crystal & space group & case & functional & remark & result & measured \\
\hline
Ag₃Cu & I4/mmm & - & DFT-r2SCAN & - & resistivity–mean free path product in the basal plane 8.332 10⁻¹⁶ Ω m²; ρ_0 × λ (∥ c) 8.292 10⁻¹⁶ Ω m² & - \\
chalcopyrite ZnSiP2 & I-42d & at 10 GPa & DFT-r2SCAN & - & ε_s 10.8 & ZnSiP2 (I-42d) at ambient pressure: static permittivity 11.2 \\
Ti₃MoSi₂ & Fmm2 & -1% strain applied along the [010] axis & DFT-HSE06 & - & lowest zone-center optical phonon frequency (negative if imaginary) 170.0 cm⁻¹ & - \\
PbCd2S2Se & Cmc21 & - & PET-MAD-S 1.6 (machine-learned potential) & - & volume per atom 28.9 Å³/atom & - \\
Sc₂NS & P6₃/mmc & - & PET-OMat-S (machine-learned potential) & without LO-TO splitting & highest-frequency Γ mode without LO–TO splitting 428 cm⁻¹ & - \\
Ti₂MoAu & P4/mmm & - & TPSS & - & mean density of states in a window of roughly ±0.2 eV centred on E_F 0.855 states/eV per atom; average Fermi velocity 3.274 10⁵ m/s & - \\
LaYV₂O₈ & I4̄m2 & at 3 GPa & r²SCAN+SOC & - & calculated minimum direct band gap 3.418 eV & - \\
SrTiO3 & R3c & - & SCAN0 & - & calculated band-gap energy 4.63 eV & SrTiO3 (Pm-3m): band gap 3.2 eV (298 K) \\
ZnLaNi₂As₂ & P3̄m1 & - & DFT-HSE06 & - & volume per atom 16.7 Å³/atom & - \\
Sc₂In₂AlN₅ & R3m & at 8 GPa & DFT (LDA) & - & calculated band-gap energy 1.64 eV & - \\
YNiZn₄ & R3m & in the YPdZn₄ lattice & DFT-HSE06 & - & calculated band-gap energy 0.00 eV & - \\
AlCoIrNi & Pmmm & - & DFT-r2SCAN & doubtful; without LO-TO splitting & highest-frequency Γ mode without LO–TO splitting 332 cm⁻¹ & - \\
chalcopyrite silver aluminum sulfide & - & -2% strain applied along the [001] axis & DFT-PBEsol & - & volume per atom 20.6 Å³/atom & unstrained AgAlS2 (I-42d): volume 20.80 Å³/atom (diffraction) \\
In₇PAs₄Sb₂ & R3m & - & PET-MAD-S 1.6 (machine-learned potential) & - & volume per atom 29.8 Å³/atom & - \\
NbTa2W3 & P2/m & - & DFT-PBEsol & - & compression modulus 259 GPa & - \\
RbGaAsH & P3m1 & - & DFT-PBEsol & - & elastic modulus C33 39.24 GPa; elastic modulus C44 22.12 GPa; Poisson's ratio (Voigt–Reuss–Hill average) 0.234; polycrystalline longitudinal sound velocity 3.843 km/s; polycrystalline transverse sound velocity 2.264 km/s; Debye temperature from elastic wave velocities 265.6 K & - \\
NbTi₂SiC₄ & P3m1 & - & DFT-PBEsol & - & compression modulus 186 GPa & - \\
Cs₄IrO₄ & C2/m & - & PBEsol+SOC & - & magnetic moment per atom 0.29 μ_B/atom & - \\
Ga₃AlP₃N & Pmm2 & - & DFT-r2SCAN & - & enthalpy of mixing ΔH_mix from the Pmm2 end members Ga₃AlN₄ and Ga₃AlP₄ 113.0 meV per atom & - \\
NbPtAl2 & P4/mmm & +1.5% uniaxial strain along [001], other dimensions held & DFT-HSE06 & - & lowest zone-center optical phonon frequency (negative if imaginary) 88.53 cm⁻¹ & - \\
NiAs-type BeTe & P63/mmc & - & DFT-HSE06 & doubtful: it includes the strain energy of another functional's geometry & relative energy vs. the sphalerite-type polymorph 550.1 meV per atom & - \\
GaGeO₃ & P3̄1m & - & HLE16 & - & ⟨ε_∞⟩ 3.369; long-wavelength index of refraction (isotropic average) 1.835; optical birefringence (extraordinary minus ordinary) 0.052 & - \\
Ti₃MoCuNi & I4/mmm & ε_biax = +1% in the (110) plane & DFT-HSE06 & - & mean density of states in a window of roughly ±0.4 eV centred on E_F 0.782 states/eV per atom; E_strain 1.703 meV per atom; half-trace of the in-plane stress tensor (compression negative) 1.855 GPa & - \\
NiZnSi & Pmmm & in the NiZnGa lattice & DFT-r2SCAN & - & avg. NN distance r_NN 2.430 angstrom; average nearest-neighbor distance at the 10-coordinate Si site 2.652 angstrom & - \\